| formula | space group | case | functional | remark | result | lab value |
|---|---|---|---|---|---|---|
| Sn2BiPSe5 | Cmc21 | - | PBEsol | - | volume 26.6 Å³/atom | - |
| Mg₆NAsBi₂ | Fm3̄m, no. 225 | - | MACE-MPA-0 (machine-learned potential) | - | bulk modulus 54 GPa | - |
| HfAuB4 | P6/mmm | - | PBEsol | - | volume 10.1 Å³/atom | - |
| In₈IrLa₂ | P4/mmm, no. 123 | uniaxial strain ε = -2% along [110] | PET-MAD-S 1.6 (machine-learned potential) | - | energy relative to the unstrained cell 2.887 meV/atom; uniaxial stress, positive in tension -1.864 GPa | - |
| LaMg₄Ba₃ | P4/mmm, no. 123 | - | PET-OMat-S (machine-learned potential) | - | shear modulus (Hill average) 12.39 GPa; Young's modulus (Hill average) 30.02 GPa; elastic constant C11 25.51 GPa; elastic constant C12 13.04 GPa; elastic constant C13 12.83 GPa; elastic constant C33 27.85 GPa | - |
| Pb4Cd2TeSSe4 | C2 | +1.6% biaxial strain in the (100) plane, other dimensions held | M06-SX | - | theoretical smallest direct gap 1.386 eV | - |
| MnBa₃Sb₂O₆ | P3̄m1, no. 164 | at 9 GPa | PBEsol | - | theoretical band gap 0.00 eV | - |
| ZnSnPb₂Te₄ | P4/mmm, no. 123 | - | TPSS | - | theoretical band gap 0.00 eV | - |
| NiMn₅ | Amm2, no. 38 | uniaxial strain ε = +1% along [010] | PBEsol | - | density of states within about 0.2 eV of the Fermi level 1.294 states/eV per atom; energy relative to the unstrained cell 1.029 meV/atom; uniaxial stress, positive in tension 3.213 GPa | - |
| WHgF₆ | R3̄, no. 148 | - | HSE06 | - | theoretical smallest direct gap 1.905 eV; median energy of the optical transitions 6.550 eV | - |
| NiPt₇ | Fm3̄m, no. 225 | - | MACE-MPA-0 (machine-learned potential) | - | volume 15.2 Å³/atom | - |
| Cd2Hg2STe3 | P3m1 | - | r2SCAN+D4+SOC | - | theoretical band gap 0.00 eV | - |
| RbSbF₄ | C2, no. 5 | - | HSE06 | doubtful | hole mass (harmonic mean over directions) 3.690 m_e | - |
| Pb₂SnSTe₂ | C2/m, no. 12 | - | PBEsol | - | volume 30.0 Å³/atom | - |
| Mo2Co | I4/mcm | - | rMS-RPBEl | - | density of states within about 0.2 eV of the Fermi level 1.021 states/eV per atom | - |
| CrCu2Pd | Fm-3m | - | PET-OMat-S (machine-learned potential) | not the ground state | elastic constant C11 135.1 GPa; elastic constant C12 147.0 GPa; elastic constant C44 84.07 GPa | - |
| AgLuSi | P6̄2m, no. 189 | - | rev-vdW-DF2 | - | energy of formation -0.54 eV/atom | - |
| SnZr₄S₇Se₃ | P3m1, no. 156 | - | PET-OMAD-S+D3(BJ) (machine-learned potential) | - | shear modulus (Hill average) 30.49 GPa; Young's modulus (Hill average) 75.10 GPa; elastic constant C11 128.8 GPa; elastic constant C12 31.43 GPa; elastic constant C13 16.93 GPa; elastic constant C33 62.01 GPa | - |
| Pb₄O₂TeSe | Amm2, no. 38 | - | r²SCAN | - | theoretical smallest direct gap 1.407 eV | - |
| L10 FePt | P4/mmm, no. 123 | - | SevenNet-0 (machine-learned potential) | not the ground state | volume 14.1 Å³/atom | volume = 13.80 Å³/atom (diffraction) |
| Ta3N5 | Cmcm | +1.5% uniaxial strain along [100] | PBEsol | - | mean electron mass 0.38 m_e | - |
| Ca2In | I4/mmm | - | PBEsol | - | volume 31.9 Å³/atom | Ca2In (Pnma): volume = 32.53 Å³/atom (diffraction) |
| V2MoSeTe5 | Cm | - | PBEsol+DMFT | - | largest lasting moment of a d shell in the paramagnet 0.658 μB; largest instantaneous moment of a d shell 1.983 μB; mass enhancement of the quasiparticles 1.495 | - |
| C₂Br₃N | Cmc2₁, no. 36 | at 3 GPa | LDA | - | hole mass (harmonic mean over directions) 0.965 m_e | - |